DFT results

* brownmillerite Sr2In2O5 (Ima2), -0.5% uniaxial strain along [010]: r²SCAN average volume per atom 15.7 A^3/atom; vs expt.: unstrained Sr2In2O5 (Ima2): volume = 15.46 Å³/atom (diffraction)
* ordered Si₀.₅Ge₀.₅ (Pnnm, #58): r2SCANh calculated direct band gap 1.303 eV
* Ni₅CrC₂N₂ (Cm, #8), at 6 GPa: DFT-LDA electronic density of states near the Fermi level (within about 0.2 eV) 0.581 states/eV per atom
* Co₅Ir₂ (R-3m, #166), +1.5% biaxial strain in the (0001) plane: GGA-PBEsol electronic density of states near the Fermi level (within about 0.2 eV) 1.365 states/eV per atom, spin polarisation near the Fermi level -28.44 %, highest spin magnetic moment among all atomic sites 1.735 Bohr magnetons, ΔE vs. the undeformed cell 9.368 meV atom⁻¹, average in-plane stress (tensile positive) 8.372 GPa
* Ga₄CdSb₄S (R3m, #160), +0.8% uniaxial strain along [11-20]: r²SCAN ΔE vs. the undeformed cell 0.419 meV atom⁻¹, uniaxial tensile stress (negative in compression) 0.662 GPa
* NiLaAs₂ (P4/nmm, #129), -1% biaxial strain in the (001) plane: GGA-PBEsol electronic density of states near the Fermi level (within about 0.2 eV) 0.767 states/eV per atom, ΔE vs. the undeformed cell 1.653 meV atom⁻¹, average in-plane stress (tensile positive) -1.197 GPa
* Ni₂Co₂Hf₃Si₅ (Pmm2, #25), at 12 GPa: r²SCAN cell parameter a 3.878 angstrom, lattice constant b 7.867 angstrom, unit-cell edge length c 5.600 angstrom, crystallographic density Dx 8.856 g/cm^3, mean distance to the closest neighbouring atom 2.328 angstrom, shortest center-to-vertex distance in the Si coordination polyhedron 2.249 angstrom
* CrAs₂Se₆ (R3, #146), +2.4% biaxial strain in the (0001) plane: HSEsol calculated band gap 0.00 eV
* PbRaCl₆ (R-3, #148), on the lattice of RaSnCl6: GGA-PBEsol (remark: doubtful) hole effective mass (harmonic mean over directions) 1.915 m_0
* HfNi2Al5 (I4/mmm), -3% biaxial strain in the (001) plane: HSE electronic density of states near the Fermi level (within about 0.2 eV) 0.199 states/eV per atom
* AlFeO₄ (P2₁/c, #14): MACE-MPA-0 (machine-learned potential) (remark: not the ground state) K0 135 GPa
* Ca₂NCl (R-3m, #166): GGA-PBEsol cell parameter a 3.618 angstrom, unit-cell edge length c 19.61 angstrom, crystallographic density Dx 2.904 g/cm^3, mean distance to the closest neighbouring atom 2.546 angstrom, shortest center-to-vertex distance in the Cl coordination polyhedron 2.924 angstrom, distance from chlorine to the furthest atom in its first coordination sphere 2.924 angstrom; vs expt.: a = 3.666, c = 19.711 Å
* PtCa₂O₄ (Cmmm, #65): PBE0-1/3 calculated band gap 4.75 eV
* CuAgIr₄ (Amm2, #38), -1.2% uniaxial strain along [010]: GGA-PBEsol electronic density of states near the Fermi level (within about 0.2 eV) 1.217 states/eV per atom, ΔE vs. the undeformed cell 1.877 meV atom⁻¹, uniaxial tensile stress (negative in compression) -4.249 GPa
* 2H-WSe₂: mTASK calculated direct band gap 1.697 eV; vs expt.: smallest direct gap = 1.73 eV (2H)
* In₂Ir (Fm-3m, #225): BLYP E_form -0.23 eV atom⁻¹
* CuAsSe₄ (I-4, #82): PET-OMAD-S (machine-learned potential) lowest optical-branch frequency at the BZ center (negative for an imaginary mode) -37.02 1/cm
* BiCo₃O₈ (R-3m, #166), at 20 GPa: GGA-PBEsol average volume per atom 10.0 A^3/atom
* MgBa₂SeO₆ (Fm-3m, #225), -2.4% biaxial strain in the (001) plane: GGA-PBEsol median of the energy distribution of optical transitions 9.319 eV, ΔE vs. the undeformed cell 10.90 meV atom⁻¹, average in-plane stress (tensile positive) -5.877 GPa
* Pd₂Co₂SbAs (P4mm, #99): HISS average volume per atom 14.4 A^3/atom
* CuInTe2 (I-42d), -2.25% uniaxial strain along [001]: GGA-PBEsol ΔE vs. the undeformed cell 1.690 meV atom⁻¹, uniaxial tensile stress (negative in compression) -0.775 GPa
* AlGaPAs (P3m1, #156), +1.5% biaxial strain in the (0001) plane: GW (G0W0 from PBE) calculated band gap 1.52 eV
* Ga₃InPAs₃ (Pmm2, #25), on the lattice of InGa3PSb3: GGA-PBEsol calculated band gap 0.00 eV
* MoSr₃O₆ (C2/m, #12): r²SCAN median of the energy distribution of optical transitions 7.654 eV
* ThSi2-type BaGe₂: r²SCAN average volume per atom 28.2 A^3/atom; vs expt.: volume = 27.93 Å³/atom (diffraction)
* Ni₄FePt₃ (Pmm2, #25): GGA-PBEsol K0 239 GPa
* Ti2Zr2CN3 (R-3m): PET-MAD-S 1.6 (machine-learned potential) (remark: without LO-TO splitting) highest Γ-point phonon frequency 620 1/cm
* W₃C (Pnma, #62): MS-PBEl electronic density of states near the Fermi level (within about 0.4 eV) 0.421 states/eV per atom
* NiCoHfSi₃ (R3m, #160): DFT-LDA calculated band gap 0.00 eV
* MgV2O5 (Cmcm): LDA+U highest spin magnetic moment among all atomic sites 1.017 Bohr magnetons
* SnNiAu₂ (P4/mmm, #123): r²SCAN K0 140 GPa
* InAg2Sn4 (C2/m): r²SCAN K0 56 GPa